Simulation summary

According to PBEsol, alpha-aluminum(III) oxide has a mean atomic volume of 8.6 Å³ per atom. Measurements on it find a volume of 8.47 Å³/atom (300 K, diffraction).

At the PET-MAD-S 1.6 (machine-learned potential) level, scheelite-type lead tungsten oxide shows a mean atomic volume of 15.0 Å³ per atom. In experiments on it, the volume is 14.81 Å³/atom (290 K, diffraction).

At the PET-MAD-S 1.6+D3(BJ) (machine-learned potential) level, B3 aluminum monophosphide shows a mean atomic volume of 20.2 Å³ per atom.

According to r2SCAN+D3(BJ), Hf$_{2}$SnS$_{6}$ in C2/m has a mean atomic volume of 22.6 Å³ per atom.

At the PBE+D3(BJ) level, elemental selenium in C2 shows a mean atomic volume of 24.4 Å³ per atom. Experimentally, Se (P21/c) has a volume of 28.47 Å³/atom (173 K, diffraction).

According to PBEsol, In$_{3}$AlGa$_{2}$N$_{6}$ in Cm has a mean atomic volume of 13.2 Å³ per atom.

At the r²SCAN level, Mg4SnGeSi2N8 in P1 shows a mean atomic volume of 11.6 Å³ per atom.

According to r²SCAN, Al$_{5}$Ga$_{3}$As$_{4}$Sb$_{4}$ in Pm has a mean atomic volume of 26.1 Å³ per atom.

According to GFN1-xTB (tight binding), Sn2PbGeSi8 in Cm has a mean atomic volume of 25.1 Å³ per atom.

According to SevenNet-0 (machine-learned potential), IrMoO$_{5}$ in Amm2 has a mean atomic volume of 13.7 Å³ per atom.

According to PBEsol, alpha-potassium acid fluoride in I4/mcm has a mean atomic volume of 13.3 Å³ per atom. In the lab, KHF2 (I4/mcm) shows a volume of 13.68 Å³/atom (diffraction).

At the PET-MAD-S 1.6 (machine-learned potential) level, LiSn$_{2}$As$_{2}$ in C2/m shows a mean atomic volume of 23.5 Å³ per atom.